Within PBE, CdZnSnO4 [Pmc21] (at 8 GPa) is found to have a cell volume per atom of 12 A^3/atom. Within PBE, orthorhombic Fe2Co2PtNi3 [#25] (-0.8% uniaxial strain along [100]) is found to have a cell volume per atom of 12 A^3/atom. Within MACE-MPA-0 (machine-learned potential), orthorhombic TiSi [#65] (-1% uniaxial strain along [010]) is found to have a cell volume per atom of 14 A^3/atom. rhombohedral RhPt [#166] (-0.8% biaxial strain in the (0001) plane) was studied in PET-MAD-S 1.6 (machine-learned potential), where its cell volume per atom equals 14 A^3/atom. Within PET-OMat-S+D3(BJ) (machine-learned potential), monoclinic ordered W0.25Mo0.75S1.25Se0.75 [#6] (+3% uniaxial strain along [010]) is found to have a cell volume per atom of 19 A^3/atom. GaAl2Sb3 [Cc] was studied in PBEsol, where its cell volume per atom equals 29 A^3/atom. Within GFN1-xTB (tight binding), wurtzite GaN [P63mc] (at 6 GPa) is found to have a cell volume per atom of 12 A^3/atom. When GaN (P63mc) at ambient pressure is measured, the volume is 11.52 Å³/atom (diffraction). trigonal ordered Hf0.5Zr0.5Mo2N3 [#149] (+1% biaxial strain in the (0001) plane) was studied in r2SCAN, where its cell volume per atom equals 11 A^3/atom. Within rVV10, monoclinic WPtS4 [#10] (at 0.5 GPa) is found to have a cell volume per atom of 19 A^3/atom. Within PBE, hexagonal KAs4O6I [#191] is found to have a cell volume per atom of 20 A^3/atom. In experiments on KAs4O6I (P6/mmm), the volume is 18.35 Å³/atom (diffraction). La6Fe6P17 [I-43m] was studied in PBE, where its cell volume per atom equals 19 A^3/atom. orthorhombic Ti3WIrCu5 [#38] (at 8 GPa) was studied in LDA, where its cell volume per atom equals 13 A^3/atom. monoclinic ordered Ge0.5Si2.5N4 [#6] was studied in SevenNet-0 (machine-learned potential), where its cell volume per atom equals 11 A^3/atom. Within PW91, tetragonal LaAgBiSb [#129] is found to have a cell volume per atom of 28 A^3/atom. orthorhombic ordered ZnS0.6Se0.2Te0.2 [#44] was studied in PET-OMAD-S (machine-learned potential), where its cell volume per atom equals 21 A^3/atom. Within PBE, CaFe2S4 [I41/amd] is found to have a cell volume per atom of 19 A^3/atom. fcc Fe [#225] was studied in r2SCAN (remark: not the ground state; doubtful), where its cell volume per atom equals 12 A^3/atom. Measurements on it find a volume of 11.89 Å³/atom (diffraction). WHfSi2O8 [Imm2] was studied in PBEsol, where its cell volume per atom equals 10 A^3/atom. Within PBE, orthorhombic ordered BaZr0.5Ti0.5O3 [#25] (at 4 GPa) is found to have a cell volume per atom of 14 A^3/atom. ScTaO4 [P-4m2] (at 6 GPa) was studied in PET-OMat-S (machine-learned potential), where its cell volume per atom equals 10 A^3/atom. MgInAlO4 [R3m] (at 3 GPa) was studied in PBEsol, where its cell volume per atom equals 11 A^3/atom. Within vdW-DF, alpha-SnO (-2% biaxial strain in the (001) plane) (remark: doubtful: it relaxed to a cell whose proportions differ from the given one's by over 8%) is found to have a cell volume per atom of 21 A^3/atom. Measurements on unstrained SnO (P4/nmm) find a volume of 17.48 Å³/atom (diffraction). cubic Eu3Pd4In4 [#217] was studied in MACE-MPA-0 (machine-learned potential), where its cell volume per atom equals 26 A^3/atom. trigonal GaB5N3P3 [#156] was studied in rev-vdW-DF2, where its cell volume per atom equals 10 A^3/atom.